DD-r2SCANH with spin-orbit coupling gives In2O7Zn4 (P63/mmc, hexagonal) a calculated band gap of 3.0 eV. r2SCAN meta-GGA predicts that the (001) surface of MoB (Pnma) has a work function of 4.0 eV. r2SCAN meta-GGA predicts that AlNaSe2 (Cc, monoclinic) has a bulk modulus of 29 GPa. PBEsol ΔSCF, scaled to measurement gives Rb3GdSc2O6 (C2/m) an estimated energy of Ce³⁺'s lowest 4f-5d absorption of 2.06 eV. r2SCAN+rVV10 gives AlGa2N3 (Cmc21, orthorhombic) a bulk modulus of 205 GPa. r2SCAN meta-GGA predicts that Lu3Hf2N4 (C2/m) has a net moment of 0.0 μB/atom. r2SCAN meta-GGA predicts that GeO6Si2 (Pbcn, orthorhombic) has a density of 3.87 g/cm³, an energy above competing phases of 88 meV/atom and a cohesive energy of 5.86 eV/atom. the study of doping limits (r2SCAN, against HSE06's band edges) predicts that MgN4Ta2 (Cmcm, orthorhombic) has a n-type doping limit below the conduction-band bottom of -0.60 eV, a p-type doping limit above the valence-band top of 1.42 eV and a higher doping limit of 1.42 eV. r2SCAN meta-GGA predicts that Ca5Si3 (I4/mcm, tetragonal) has a net moment of 0.0 μB/atom. HSE06 hybrid DFT gives Li7O6Ta (R3, rhombohedral) a calculated least direct gap of 6.37 eV. HSE06 hybrid DFT predicts that AlCsSb4 (Pnma, orthorhombic) has a calculated band gap of 0.9 eV. HSE06 hybrid DFT predicts that Cr4Mo4Re4Si23 (C2, monoclinic) has a calculated band gap of 0.8 eV.